Simulation summary

With PET-MAD-S 1.6+D3(BJ) (machine-learned potential), we obtain for Al₂In₂P₃Sb (Amm2, no. 38) (Imm2 order) an average volume per atom of 24.7 Å^3/atom. With DFT-PBEsol, we obtain for B₄MoNb (Pmmm, no. 47) an average volume per atom of 8.8 Å^3/atom. Calculations on MgZnO2 (P3m1) with DFT-PBE yield an average volume per atom of 12.3 Å^3/atom. Calculations on thortveitite-type In₂O₇Si₂ (+1% biaxial strain in the (001) plane) with CHGNet 0.3.0 (machine-learned potential) yield an average volume per atom of 12.5 Å^3/atom. Measurements on unstrained In2O7Si2 (C2/m) find a volume of 11.89 Å³/atom (300 K, diffraction).